At the HSE03 level, MgCdPI in P3m1 (at a (0001) biaxial strain of -1%, indices referred to the ordered structure's axes) shows a calculated largest gap near E_F of 0.910 eV and a calculated HOMO-LUMO gap of 0.910 eV.

As measured, GaP (P63mc) has a band gap of 2.19 eV (nanostructure, film, 10 K, photoluminescence excitation). According to MS2, the (11-20) surface of wurtzite gallium monophosphide in P6_3mc (film 3.9 angstroms in thickness) has a calculated lowest direct bandgap of 2.309 eV.

At the PBE level, the (010) surface of AlBN2 in Cm (film 4.0 angstroms in thickness) shows a surface energy σ of 2.51 J/m^2.

According to PBE, S substituting for Sb (site 2 of 5) in AlB4Sb5 in Cm (1 in 15) has a ΔE_sub of 1.01 eV.

At the PBEsol level, substitutional indium on the magnesium site in CaMg2Bi2 in P-3m1 (1/12 substitution) shows a ΔE_sub of 1.18 eV.

At the PBEsol level, neutral antisite indium on the aluminum sublattice (site 1 of 2) in InGaAl2O6 in R3 (40-atom supercell) shows an average outward displacement of the defect's nearest neighbors of 0.160 Å and a maximum host-atom displacement of 0.224 Å.

At the PBE+D3(BJ) level, a two-dimensional (2D) nanosheet of LaCI in C2/m (2 ML) shows a work function φ of 4.58 eV.

As measured, Ni (Fm-3m) has a saturation moment per atom of 0.6 μB (fcc). According to PBEsol, face-centered cubic nickel has a magnetic moment per atom of 0.63 μB per atom.

According to HSEsol, Mg2GeSiO6 in R3 has a calculated largest gap near E_F of 6.164 eV and a calculated HOMO-LUMO gap of 6.164 eV.

According to PBE, a two-dimensional (2D) nanosheet of B2PN (remark: doubtful: the cell and its end members may not have kept one structure) has a ΔE_mix vs. isostructural 2D BN and 2D BP of 405.0 meV/atom.

At the PBE level, In3AlP4 in Pmm2 shows a volume of 24.9 Å³/atom.

At the MACE-MPA-0 (machine-learned potential) level, the (110) surface of zirconium(IV) silicate in I4_1/amd (film 4.6 angstroms in thickness) shows a surface energy σ of 1.13 J/m^2.